DFT results

Task: estimate the PBE0@PBE result for gold cadmium zirconium selenide (Au6CdZrSe6) (R3, no. 146).
Answer: calculated band gap Eg 1.82 eV

Task: estimate the PBEsol result for In substituting for Ge in MgGeO3 (C2/m) (25% In).
Answer: total spin magnetic moment of the cell 1 μB and maximum local spin moment 0.339 μB

Task: estimate the r²SCAN result for titanium bromide (TiBr4) (C2/c, no. 15).
Answer: CBM effective mass 4.27 mₑ

Task: estimate the PBEsol result for a (010) slab of Pt2Mo-type VNi2 (Immm, no. 71) (8.9 Å thin film).
Answer: density of states within about 0.2 eV of the Fermi energy 1.338 states/eV per atom

Q: What does PBEsol give for TiMoAl4 (C2/m)?
A: The mean atomic volume is 15.2 A^3/atom.

Task: estimate the PET-MAD-S 1.6 (machine-learned potential) result for Ta2NbC3 (Immm).
Answer: E_f -0.73 eV/atom

Task: estimate the r²SCAN+rVV10 result for cubic Laves phase SrPd2 (Fd-3m, no. 227).
Answer: density of states within about 0.4 eV of the Fermi energy 0.401 states/eV per atom

Task: estimate the GFN1-xTB (tight binding) result for MoW3Se12 (P4).
Answer: CBM effective mass 0.78 mₑ

Task: estimate the r²SCAN result for gold oxide (Au2O3) (Fdd2, no. 43).
Answer: cell length a 10.56 Å, unit-cell parameter b 12.89 Å and c 3.902 Å
In the lab, it shows a = 10.52, b = 12.827, c = 3.838 Å (diffraction, on the paper's own axes).

Task: estimate the PBE result for a (11-20) slab of intermetallic AuAgAl (R3m, no. 160) (7.4 Å thin film).
Answer: work function Φ 4.43 eV

Q: What does PBE+D3(BJ) give for a sheet of 4Hc-TaSe2 (P63mc) (2 layers)?
A: The energy of cleavage is 0.60 J m-2.

Task: estimate the BLYP result for molybdenum oxide (MoO2) (Fd-3m, no. 227).
Answer: mean atomic volume 13.8 A^3/atom
Experimentally, MoO2 (P21/c) has a volume of 10.96 Å³/atom (diffraction).